Cm3NiPd2 (Cmcm, no. 63) by DFT (r2SCAN) => average volume per atom 22.2 Å³ per atom
Al2S3 (aluminum sulfide) (Cc, no. 9) by DFT (r2SCAN) => average volume per atom 21.9 Å³ per atom
intermetallic Ti5MoCu2 (P4mm, no. 99) by r2SCAN+rVV10 => average volume per atom 15.3 Å³ per atom
V5B4S4 (P2/m, no. 10) by DFT (PBE) => average volume per atom 11.6 Å³ per atom
PtPd2Cu3Tl2O8 (C2/c, no. 15) by r2SCAN+rVV10 => average volume per atom 13.1 Å³ per atom
RbBiHf2O6 (rubidium bismuth hafnium oxide) (Pmm2, no. 25) by HSEsol => average volume per atom 14.0 Å³ per atom
IrSeI (Pnma, no. 62) by r2SCAN+rVV10 => average volume per atom 24.9 Å³ per atom
Ag2CuO4 (silver copper oxide) (P4/m, no. 83) by DFT (r2SCAN) => average volume per atom 14.6 Å³ per atom
CsCu2F5 (cesium copper fluoride) (I4_1md, no. 109) by r2SCAN+rVV10 => average volume per atom 15.9 Å³ per atom; vs experiment: CsCu2F5 (P21/c): volume 15.53 Å³/atom (293 K, diffraction)
LuB12 (lutetium dodecaboride) (Fm-3m, no. 225) by DFT (r2SCAN) => average volume per atom 7.9 Å³ per atom
Mn7K6Sb3O18 (P-1, no. 2) by r2SCAN+U => average volume per atom 14.2 Å³ per atom
intermetallic Pr3Mg3Cu2Ag (P-62m, no. 189) by DFT (PBE) => average volume per atom 24.2 Å³ per atom
intermetallic ThRhBi (F-43m, no. 216) by DFT (PBE) => average volume per atom 26.4 Å³ per atom
NpF3 (P63/mmc) by DFT (r2SCAN) => average volume per atom 13.4 Å³ per atom
Mn2(SeO3)(SeO4) (R3) by r2SCAN+U+rVV10 => average volume per atom 14.3 Å³ per atom
PbBeMnO4 (Pnma) by r2SCAN+U => average volume per atom 11.8 Å³ per atom
intermetallic NdMg2Pt3In3 (Amm2, no. 38) by DFT (r2SCAN) => average volume per atom 20.8 Å³ per atom
Cs5PtCl3 (P-62m) by HSEsol => average volume per atom 41.7 Å³ per atom
LaCuSe2 (P21/c) by DFT (r2SCAN) => average volume per atom 23.4 Å³ per atom; vs experiment: volume 23.06 Å³/atom (diffraction)
VFe5Ga2 (I41/amd) by DFT (PBE) => average volume per atom 11.6 Å³ per atom
Ti15N2 (titanium nitride) (P-1, no. 2) by DFT (r2SCAN) => average volume per atom 15.7 Å³ per atom
KMgAlF6 (potassium magnesium aluminum fluoride) (P4/nmm, no. 129) by DFT (r2SCAN) => average volume per atom 12.5 Å³ per atom
Ni2CoCl6 (nickel cobalt chloride) (P-31m, no. 162) by r2SCAN+U => average volume per atom 21.5 Å³ per atom
SbSBr (antimony sulfobromide) (Pnma, no. 62) by r2SCAN+D4 => average volume per atom 27.2 Å³ per atom; vs experiment: volume 26.18 Å³/atom (diffraction)